DFT results

1. rhombohedral ordered In0.2Al0.8As0.2Sb0.8 (R3m): MACE-MPA-0 (machine-learned potential) lowest optical phonon frequency at Γ (imaginary shown as negative) 30.34 1/cm
2. Nb3Ge (Pm-3m): SCAN cell volume per atom 17.2 Å³/atom; vs lab value: Nb3Ge (Pm-3n): volume = 17.25 Å³/atom (diffraction)